Formula, Symmetry, Case, Method, Remark, Result, lab value
LaFe2P2, I4/mmm, biaxially strained by +0.8% in the (001) plane, GGA-PBE, -, perpendicular strain ε_⊥ along the (001) normal -1.125 %, -
hcp Zn, P6_3/mmc, under 10 GPa, GGA-PBE, -, average DOS within approximately ±0.2 eV of the Fermi level 0.192 states/eV per atom, -
ZrSnSe4, I-4, -, MACE-MPA-0 (machine-learned potential), doubtful: it relaxed to a cell whose proportions differ from the given one's by over 8%, C11 14.00 GPa; C12 0.05 GPa; C13 4.47 GPa; C33 9.18 GPa; C44 -1.62 GPa, -
Sn3GeO8, P2, -, mBJ, -, electron band mass 0.27 m_e, -
AuAgHg2, Pmm2, -0.75% biaxial strain in the (001) plane, GGA-PBEsol, -, density of states at the Fermi level 0.331 states/eV per atom; average in-plane stress (σ_xx + σ_yy)/2 (tensile > 0) -0.679 GPa, -
1T-HfSe2, P-3m1, -, HSEsol, -, calculated E_gap 0.85 eV, "band gap 1.0 eV (295 K, scanning tunnelling spectroscopy)"
InScN2, R3m, -, GGA-PBE, -, harmonic mean of the directional hole effective masses 0.438 m_e; Voigt–Reuss–Hill shear modulus 47.91 GPa; isotropic Young's modulus in the Voigt–Reuss–Hill (VRH) scheme 128.1 GPa; C11 215.6 GPa; C12 100.5 GPa, -
TaRu, P4/mmm, -, GGA-PBEsol, -, average DOS within approximately ±0.2 eV of the Fermi level 0.979 states/eV per atom; avg. Fermi velocity v_F 4.981 10⁵ m/s, -
15R-ZnS, R3m, -, GGA-PBE, -, calculated E_gap 2.24 eV, "ZnS (F-43m): band gap 3.7 eV (295 K, optical transmission)"
W2SSe2Te, Cm, sheared by +3.6% between the [001] and [010] axes, optB88-vdW, -, calculated E_gap 0.84 eV, -
LaScN2, P4/mmm, -, AM05, "doubtful: differences from other cells or methods may come from unequal k-meshes, smearings or other settings", lowest q = 0 optical phonon frequency ν_opt (minus sign if imaginary) -472.4 cm^-1, -
TaSiC2, P63mc, +2.25% biaxial strain in the (0001) plane, PET-MAD-S 1.6 (machine-learned potential), -, average volume per atom 12.6 Å³ per atom, -
Au2PdSn, Fm-3m, -, rSCAN, -, average DOS within approximately ±0.2 eV of the Fermi level 0.427 states/eV per atom; avg. Fermi velocity v_F 8.094 10⁵ m/s, -
Mg4Ni3, C2/m, biaxially strained by -4.5% in the (001) plane, MACE-MPA-0 (machine-learned potential), -, elastic strain energy 8.252 meV per atom; average in-plane stress (σ_xx + σ_yy)/2 (tensile > 0) -1.030 GPa, -
AuScSeTe, P3m1, at 2 GPa, GGA-PBEsol, -, average volume per atom 26.2 Å³ per atom, -
Pb4CdSnTe6, P-3m1, -, MACE-MPA-0 (machine-learned potential), -, lowest q = 0 optical phonon frequency ν_opt (minus sign if imaginary) 22.60 cm^-1, -